Q: What does HSE06 give for Ba₃B₁₂Se₂ in I4/mmm?
A: The calculated band gap is 0.76 eV.

Task: estimate the HSE06 result for rhombohedral perovskite BiAlO₃.
Answer: calculated band gap 4.07 eV

Q: What does HSE06 give for Gd₈RhTa₇O₃₂ in C2?
A: The calculated band gap is 2.01 eV.

Q: What does HSE06 give for Nb2MoO8 in P1?
A: The calculated band gap is 3.30 eV.

Task: estimate the HSE06 result for BaTi₄O₉ in Pmmn.
Answer: calculated band gap 4.49 eV
In the lab, BaTi4O9 (Pmmn) shows a band gap of 3.7 eV.

Q: What does HSE06 give for LiCuGa₂O₄ in P-3m1?
A: The calculated band gap is 2.97 eV.

Task: estimate the HSE06 result for Cu₃VSe₄ in Fmm2.
Answer: calculated band gap 1.41 eV

Task: estimate the HSE06 result for B13C4N13 in Cc.
Answer: calculated band gap 1.82 eV

Q: What does HSE06 give for Ba₂YF₇ in C2/c?
A: The calculated band gap is 9.21 eV.

Task: estimate the HSE06 result for Li₃MgZnAl₇Sb₄Te₈ in P1.
Answer: calculated band gap 2.00 eV

Task: estimate the r2SCAN result for Ba2Y2O5 in Pnma.
Answer: calculated band gap 3.06 eV

Q: What does HSE06 give for Li₃Al₂H₉ in P6₃/m?
A: The calculated band gap is 4.41 eV.

Q: What does an optimally tuned hybrid with spin-orbit coupling give for ferroelectric LiTaO3 in R3c?
A: The calculated band gap is 5.94 eV.
Measurements on it find a band gap of 4.7 eV.

Q: What does HSE06 give for NbSbO₄ in Cc?
A: The calculated band gap is 3.65 eV.
In experiments on NbSbO4 (Pna21), the band gap is 3.1 eV (powder, diffuse reflectance).

Task: estimate the HSE06 result for Na4CaSc(PO4)3 in R3c.
Answer: calculated band gap 6.34 eV

Task: estimate the r2SCAN+rVV10 result for BaSi(BO₃)₂ in R-3.
Answer: calculated band gap 5.48 eV

Q: What does r2SCAN give for NaSr₂Si₂PN₆ in P2₁/c?
A: The calculated band gap is 3.36 eV.

Q: What does r2SCAN give for Ti2VMo2Tc2 in R-3m?
A: The calculated band gap is 0.00 eV.

Q: What does r2SCAN give for Sr3Sc2O5Cl2 in I4/mmm?
A: The calculated band gap is 4.60 eV.

Task: estimate the HSE06 result for Cd₁₁Zn₄AlPTe₁₅ in Cm.
Answer: calculated band gap 1.63 eV

Task: estimate the DD-RSH-CAM with spin-orbit coupling result for ZnGeTe2 in P3m1.
Answer: calculated band gap 1.26 eV

Task: estimate the HSE06 result for Sr6Bi2Te3 in C2/m.
Answer: calculated band gap 0.74 eV

Task: estimate the HSE06 result for Ca3Mg5F16 in P21/c.
Answer: calculated band gap 9.12 eV

Task: estimate the r2SCAN result for Co₂₁Ge₂B₆ in Fm-3m.
Answer: calculated band gap 0.00 eV